First-principles data

## rock-salt BaS in Fm-3m, at 3 GPa
PET-OMAD-S (machine-learned potential) results
volume per atom: 30.1 A^3/atom
measured: BaS (Fm-3m) at ambient pressure: volume = 32.58 Å³/atom (diffraction)

## Ba in Im-3m
PET-OMAD-S (machine-learned potential) results
polycrystalline longitudinal sound velocity: 1.882 km s⁻¹
transverse elastic wave velocity in the polycrystal: 1.158 km s⁻¹
elastic-constant Debye temperature T_D: 98.20 K
measured: longitudinal speed of sound = 2080 m/s (bcc, 293 K), transverse speed of sound = 1160 m/s, or 1.16 km/s (W type (bcc)), Debye temperature = 110 K (compiled low-temperature limit)

## NiCu in P4/mmm, No. 123, with the lattice vectors of IrCu
GGA-PBEsol results
magnetic moment: 0.17 μ_B/atom

## Ca2N in R-3m, No. 166
r²SCAN results
volume per atom: 24.0 A^3/atom
measured: volume = 24.02 Å³/atom (298 K, diffraction)

## PtIn2 in Fm-3m, No. 225
GGA-PBEsol results
electron-phonon resistivity at 300 K: 5.6 μΩ-cm

## YPtAs in F-43m, No. 216
PBE0 results
remark: doubtful: the run may have ended in a false, metastable or unconverged electronic or spin state
calculated band gap E_g: 0.52 eV

## InAlN2 in P3m1, +1.6% biaxial strain in the (0001) plane
HSE06@PBE results
calculated lowest direct band-gap energy E_dir: 2.059 eV
measured: Al0.5In0.5N (alloy, wurtzite, P63mc): optical gap = 2.56 eV (film, sputtered on sapphire, degenerate n-type 10^20-10^21 cm-3, Burstein-Moss shifted)

## B1 CaO
GGA-PBE results
calculated lowest direct band-gap energy E_dir: 4.074 eV
measured: smallest direct gap = 6.88 eV (NaCl structure, 2 K, at X)

## LaPt5 in P6/mmm, No. 191
GGA-PBE results
density of states within about 0.2 eV of the Fermi energy: 0.744 states/eV per atom

## ferroelectric LiNbO3 in R3c, No. 161, at 16 GPa
LAK results
calculated lowest direct band-gap energy E_dir: 4.085 eV
measured: LiNbO3 (R3c) at ambient pressure: smallest direct gap = 4.0 eV (single crystal, 298 K, direct transition)

## GeSSe in P3m1, -0.5% uniaxial strain along [0001]
LDA results
ΔE vs. the undeformed cell: 0.052 meV atom⁻¹
σ (uniaxial, tension positive): -0.175 GPa

## CuAu-ordered GaAlAs2 in P-4m2
PET-OMat-S (machine-learned potential) results
elastic-constant Debye temperature T_D: 348.1 K

## α-Ti in P63/mmc, No. 194
GGA-PBEsol results
electron-phonon resistivity at 300 K: 52.1 μΩ-cm
measured: resistivity = 42 μΩ cm (α hcp)

## LiF in Fm-3m
PBE+D3(BJ) results
volume per atom: 8.1 A^3/atom
measured: volume = 8.17 Å³/atom (diffraction)

## layered perovskite Sr2TiO4, uniaxial strain ∥ [001]: -1.5%, transverse dimensions constant
PET-MAD-S 1.6 (machine-learned potential) results
ΔE vs. the undeformed cell: 2.476 meV atom⁻¹
σ (uniaxial, tension positive): -3.931 GPa

## rock-salt TiC
SCAN results
volume per atom: 10.1 A^3/atom
measured: volume = 10.13 Å³/atom (diffraction)